DFT results

vacancy-ordered double perovskite SnCs2Cl6 (#225), -3% biaxial strain in the (001) plane, other dimensions held
functional: PBEsol
theoretical smallest direct gap: 2.395 eV
experiment: unstrained SnCs2Cl6 (Fm-3m): optical gap 4.39 eV (powder, UV-vis absorption edge)

MoSSe (#187)
functional: HSE03
theoretical energy gap: 0.94 eV
experiment: MoSSe (Janus 1H monolayer, P3m1): optical gap 1.75 eV (monolayer, 77 K, photoluminescence)

CdPSe3 (R-3), -1% biaxial strain in the (0001) plane
functional: HSE06@PBE
theoretical energy gap: 2.15 eV
experiment: unstrained CdPSe3 (rhombohedral, R-3): band gap 2.28 eV

ZnInPS (R3m)
functional: PET-OMAD-S (machine-learned potential)
enthalpy of formation: -0.45 eV/atom

HYO2 (Pnma)
functional: PBE
theoretical smallest direct gap: 5.076 eV

Zr2CN (#156)
functional: r²SCAN
cell parameter a: 3.292 Å
length of lattice vector c: 16.11 Å
mass density: 6.869 g/cm3
average distance from each atom to its closest neighbor: 2.306 Å

B20 CoGe
functional: PBE
remark: without LO-TO splitting
top zone-centre optical mode: 287 cm^-1

LaInGa2S6 (P4/mmm)
functional: PBEsol
average volume per atom: 21.2 Å³/atom